Simulation summary

β-quartz SiO2; MACE-MPA-0 (machine-learned potential) (remark: without LO-TO splitting); top optical phonon: 1162 cm-1; vs experimental value: SiO2 (rutile (stishovite), P42/mnm): highest zone-centre phonon 967 cm⁻¹ (Raman scattering)
Mo2GeSi3 (Aem2, #39); PET-OMAD-S (machine-learned potential) (remark: without LO-TO splitting); top optical phonon: 395 cm-1
ZrHf3O8 (P-42m, #111), -3.6% biaxial strain parallel to (001); LDA (remark: without LO-TO splitting); top optical phonon: 790 cm-1
wurtzite InAs (P63mc), +1.5% biaxial strain in the (0001) plane; LDA (remark: without LO-TO splitting); top optical phonon: 207 cm-1; vs experimental value: InAs (P63mc): highest zone-centre phonon 217.2 cm⁻¹ (nanostructure, 78 K, Raman scattering)
WS2, two-dimensional crystal; optB86b-vdW (remark: without LO-TO splitting); top optical phonon: 432 cm-1
oldhamite (CaS), +1.2% biaxial strain parallel to (111); PET-OMat-S (machine-learned potential) (remark: without LO-TO splitting); top optical phonon: 209 cm-1; vs experimental value: unstrained CaS (Fm-3m): highest zone-centre phonon 229 cm⁻¹ (single crystal, infrared reflection)
TaTiGeSi3 (C2, #5); SevenNet-l3i5 (machine-learned potential) (remark: without LO-TO splitting); top optical phonon: 413 cm-1
HfGe3O8 (Cmmm, #65); GGA-PBEsol (remark: without LO-TO splitting); top optical phonon: 827 cm-1
GaBP2 (R3m, #160), +2% equibiaxial strain in (0001), other strain components zero; PET-OMAD-S (machine-learned potential) (remark: without LO-TO splitting); top optical phonon: 700 cm-1
GeC (P3m1, #156), -3% biaxial strain parallel to (0001); MACE-MPA-0 (machine-learned potential) (remark: without LO-TO splitting); top optical phonon: 715 cm-1
GaInTe2 (I4/mcm, #140), uniaxial strain ε = +1.6% along [001]; PET-OMAD-S (machine-learned potential) (remark: without LO-TO splitting); top optical phonon: 209 cm-1
InCaRbP2 (P-4m2, #115); MACE-MPA-0 (machine-learned potential) (remark: without LO-TO splitting); top optical phonon: 271 cm-1
MoTaC2 (P4/mmm, #123); GGA-PBE (remark: without LO-TO splitting); top optical phonon: 590 cm-1
SnSi3 (R3m); GGA-PBE (remark: without LO-TO splitting); top optical phonon: 457 cm-1
SbAlPAs (Pmm2); GGA-PBE (remark: without LO-TO splitting); top optical phonon: 351 cm-1
SiC (Imm2, #44); SevenNet-0 (machine-learned potential) (remark: without LO-TO splitting); top optical phonon: 940 cm-1; vs experimental value: SiC (3C (zinc blende), F-43m): highest zone-centre phonon 797.5 cm⁻¹ (292 K, FTIR reflectance)